Simulation summary

cesium sodium sulfide (CsNaS) [P4/nmm] (0.5 GPa) was studied in PET-MAD-S 1.6 (machine-learned potential), where its mean lattice thermal conductivity at 300 K equals 1.791 W/(m K), its lattice thermal conductivity across the c axis at 300 K equals 1.941 W/(m K), its lattice thermal conductivity along the c axis at 300 K equals 1.489 W/(m K) and its mean lattice thermal conductivity at 300 K with a single isotope of each element equals 1.793 W/(m K).
When unstrained Sr2TiO4 (I4/mmm) is measured, the band gap is 3.25 eV (powder, photoelectrochemical photocurrent spectrum). Within PBEsol, layered perovskite strontium orthotitanate ((001)-plane biaxial strain: -2%) is found to have a computed band gap of 2.10 eV.
ScAuO2 [P63/mmc] was studied in PBEsol, where its lowest optical phonon at the zone centre (negative if imaginary) equals 46.11 cm⁻¹, its mean lattice thermal conductivity at 300 K equals 11.01 W/(m K), its lattice thermal conductivity across the c axis at 300 K equals 9.714 W/(m K), its lattice thermal conductivity along the c axis at 300 K equals 13.60 W/(m K) and its mean lattice thermal conductivity at 300 K with a single isotope of each element equals 11.02 W/(m K).
Within PBEsol, D022 vanadium trialuminide is found to have a volume of 14.4 Å³ per atom.
Cr3Si-type Nb₃Os was studied in r²SCAN, where its resistivity at 300 K equals 24.7 μΩ cm.
Experimentally, Ca (Fm-3m) at ambient pressure has a resistivity of 3.6 μΩ cm (273 K). Within r²SCAN, α-calcium (1 GPa) is found to have a resistivity at 300 K of 6.9 μΩ cm.
Within PBEsol, half-Heusler ZrNiGe [F-43m] is found to have a mean electron mass of 0.64 electron masses.
Within PET-MAD-S 1.6 (machine-learned potential), CaCN2 [R-3m] (+1.5% biaxial strain in the (0001) plane) is found to have an energy relative to the unstrained cell of 1.875 meV/atom and a mean in-plane stress, positive in tension of 1.308 GPa.